Zr6PdSb2 (P-62m) | DFT (PBE) | computed band gap 0.00 eV
CaThF₆ (P321, #150) | HSE06 hybrid DFT | computed band gap 7.82 eV
CsGeAs3O6 (R3m) | G0W0 with spin-orbit coupling | computed band gap 4.20 eV
AgPbBiF₈ (I-4, #82), start: HSE06 | G₀W₀@HSE06 with spin-orbit coupling | computed band gap 3.53 eV
K₃Ba₃AsP₂ (P-62m, #189) | an optimally tuned hybrid with spin-orbit coupling | computed band gap 1.44 eV
TeSO5 (Cc) | G0W0 with spin-orbit coupling | computed band gap 5.87 eV
Tc₃Si₂ (I4/mmm, #139) | r2SCAN meta-GGA | computed band gap 0.00 eV
KAg₂As (I4/mmm, #139) | HSE06 with spin-orbit coupling | computed band gap 0.94 eV
CeCd2O2F4 (P-3m1) | HSE06 hybrid DFT | computed band gap 3.91 eV
strontium germanate (Pm-3m, #221) | DD-r²SCANH with spin-orbit coupling | computed band gap 3.14 eV; vs measured: band gap = 2.7 eV (cubic perovskite)
Sr₃Sc₂O₅I₂ (I2₁3, #199) | DD-r²SCANH with spin-orbit coupling | computed band gap 5.54 eV
ZnGaSbTe (R3m, #160) | HSE06 hybrid DFT | computed band gap 1.31 eV